{"formula": "SrCo2P2N", "sg": "I4/mmm", "xc": "r²SCAN", "atomic volume [Å³/atom]": 13.4}
{"formula": "BiSb", "sg": "Pnma", "xc": "r2SCAN+D4", "calculated bandgap [eV]": 0.00}
{"formula": "BiNiO(AsO4)", "sg": "P-1", "xc": "r2SCAN+U", "heat of formation [eV/atom]": -1.47}
{"formula": "Cs2NiAs2", "sg": "Cmcm", "xc": "r²SCAN", "ρ_calc [g/cm3]": 4.62, "energy above the convex hull of competing phases [meV atom⁻¹]": 22, "atomization energy per atom [eV/atom]": 2.87}
{"formula": "LiAlS2", "sg": "P41212", "xc": "r2SCAN+rVV10", "calculated bandgap [eV]": 4.23}
{"formula": "Li2SO4·H2O", "sg": "P2_1", "xc": "r2SCAN+rVV10", "ρ_calc [g/cm3]": 2.15, "energy above the convex hull of competing phases [meV atom⁻¹]": -6, "atomization energy per atom [eV/atom]": 4.30, "experimental value": "density = 2.06 g/cm³ (given as specific gravity)"}
{"formula": "Be5(BF4)2F8", "sg": "P-4", "xc": "DD-r2SCANH", "E_g^dir − E_g (DD-r2SCANH) [eV]": 0.00}
{"formula": "LiBeCl3", "sg": "C2", "xc": "r²SCAN", "heat of formation [eV/atom]": -1.78}
{"formula": "Li3SrMnN3", "sg": "R-3", "xc": "r²SCAN", "atomic volume [Å³/atom]": 11.6, "experimental value": "volume = 11.82 Å³/atom (diffraction)"}
{"formula": "LuOI", "sg": "P4/nmm", "xc": "r2SCAN+rVV10", "net magnetization [Bohr magnetons per atom]": 0.00}
{"formula": "CeTl", "sg": "Cmcm", "xc": "r²SCAN", "ρ_calc [g/cm3]": 8.89, "energy above the convex hull of competing phases [meV atom⁻¹]": 12, "atomization energy per atom [eV/atom]": 3.45, "DOS at E_F [per eV per atom]": 0.79}
{"formula": "CsMgNpS3", "sg": "Cmcm", "xc": "r²SCAN", "ρ_calc [g/cm3]": 4.50, "atomization energy per atom [eV/atom]": 4.44}